TaWTe₄ [#187], -1.5% (0001) biaxial strain
functional: rev-vdW-DF2
cell volume per atom: 25.6 Å3/atom

4H-carborundum, P = 5 GPa
functional: PBE
cell volume per atom: 10.3 Å3/atom
expt.: SiC (51-layer polytype, R3m) at ambient pressure: volume 10.34 Å³/atom (diffraction)

Ga2O3 [Ia-3]
functional: mBJ
computed E_gap: 4.30 eV
expt.: Ga2O3 (beta (monoclinic), C2/m): band gap 4.7 eV (XPS O 1s energy loss)

Pd2NiCd [Pmm2], spins alternating (010) planes
functional: LDA
remark: doubtful
density of electronic states g(E) within roughly 0.4 eV on either side of the Fermi level: 0.950 states/eV per atom